We ran r²SCAN on triclinic Cs$_{2}$H$_{2}$SSe [P$\bar{1}$] (external pressure of 1.5 GPa) and found that its strong-absorption onset (α = 10 μm⁻¹) is 4.427 eV, its spectral reflectance at 589 nm is 10.54 %, its n(589 nm) is 1.961, its imaginary refractive index (589 nm) is 0.000, its n(193 nm) is 2.011 and its imaginary refractive index (193 nm) is 0.905.
When trigonal ordered GaAs$_{0.375}$Sb$_{0.625}$ [P3m1] (+0.75% shear, axes [11$\bar{2}$0] and [1$\bar{1}$00]) is calculated with GGA-PBEsol, the energy relative to the unstrained structure is 0.159 meV/atom and the σ$_{shear}$ is 0.261 GPa.
When sodium manganese tin selenide (Na₂MnSnSe₄) [I-4] (+2.4% uniaxial strain along [001]) is calculated with PET-OMat-S (machine-learned potential) (remark: doubtful: it relaxed to a cell whose proportions differ from the given one's by over 8%), the volume per atom is 30.3 A^3/atom.
When orthorhombic thallium lead trichloride (TlPbCl$_{3}$) [Pnma] (at the lattice parameters of TlPbBr$_{3}$) is calculated with r2SCAN0 (remark: doubtful: a control may not isolate what it is meant to, or may not be quite as described), the calculated minimum vertical band gap is 5.068 eV.
We ran r²SCAN on Al4Zr2C5 [R-3m] (+1.5% biaxial strain in the (10-10) plane) and found that its volume per atom is 12.3 A^3/atom. In experiments on unstrained Al4Zr2C5 (R3m), the volume is 11.86 Å³/atom (diffraction).
We ran GGA-PBEsol on K3SeO4F [I4/mcm] and found that its conduction-band effective mass is 0.66 m₀.
When orthorhombic Fe$_{4}$ZrHf$_{2}$Ge$_{4}$ [Immm] is calculated with GGA-PBEsol, the formation energy per atom is -0.56 eV atom⁻¹.
When tetragonal Pt$_{5}$Rh [P4/mmm] is calculated with PET-OMat-S (machine-learned potential), the isotropic shear modulus μ (Hill approximation) is 62.91 GPa, the Young's modulus (Voigt–Reuss–Hill average) is 173.5 GPa, the elastic stiffness coefficient c$_{11}$ is 334.5 GPa, the elastic stiffness coefficient c$_{12}$ is 171.2 GPa, the elastic stiffness coefficient c$_{13}$ is 211.3 GPa and the elastic stiffness coefficient c$_{33}$ is 292.4 GPa.
We ran rev-vdW-DF2 on tetragonal ordered GeTe$_{0.5}$Se$_{0.5}$ [P4/mmm] and found that its formation energy per atom is -0.13 eV atom⁻¹.
We ran GW (G0W0@PBEsol) on RbHg2InTe4 [I222] and found that its calculated band gap E$_{g}$ is 2.12 eV.
We ran SCAN on orthorhombic AuAgBa$_{4}$O$_{6}$ [Cmcm] (external pressure of 20 GPa) and found that its calculated minimum vertical band gap is 2.090 eV.
When cubic neptunium mononitride (NpN) [Fm$\bar{3}$m] is calculated with MACE-MPA-0 (machine-learned potential), the polycrystalline longitudinal sound velocity is 4.434 km s⁻¹, the transverse wave speed c$_{T}$ in a polycrystalline solid is 2.357 km s⁻¹ and the Debye characteristic temperature from elastic data is 322.3 K.